Simulation summary

platinum selenide PtSe2, two-dimensional structure / GGA-PBEsol / lattice parameter a 3.700 Å / mean nearest-neighbour distance 2.499 Å / vertical distance between the top and bottom atoms 2.592 Å
ordered Zr0.25Ti0.75Si0.5Ge0.5 [Pm] / r²SCAN / lattice parameter a 5.161 Å / unit cell dimension b 3.670 Å / c-axis lattice parameter 7.281 Å / calculated density 5.616 g/cm^3 / mean nearest-neighbour distance 2.539 Å / angle between the a and c axes of the conventional cell 110.7 degrees
orthorhombic perovskite ScAlO3, +1.5% biaxial strain parallel to (010) / GGA-PBEsol / lattice parameter a 5.304 Å / unit cell dimension b 7.113 Å / c-axis lattice parameter 4.999 Å / calculated density 4.224 g/cm^3 / mean nearest-neighbour distance 1.936 Å / shortest bond length from O to its first coordination sphere 1.895 Å; vs lab value: ScAlO3 (Pnma): a = 5.232, b = 7.204, c = 4.937 Å (diffraction, on the paper's own axes); unstrained ScAlO3 (perovskite, Pnma): density 4.28 g/cm³
tin oxide SnO, two-dimensional structure / r²SCAN / lattice parameter a 3.777 Å / mean nearest-neighbour distance 2.225 Å / vertical distance between the top and bottom atoms 2.354 Å / shortest bond length from O to its first coordination sphere 2.225 Å / maximum first-shell O–neighbour separation r_max 2.225 Å